C4H9Br2NO2Pb2 (P-1): theory against experiment

Volume
- calculated, r2SCAN+rVV10: 12.93 Å³/atom
- lab: 13.11 Å³/atom (133 K, diffraction)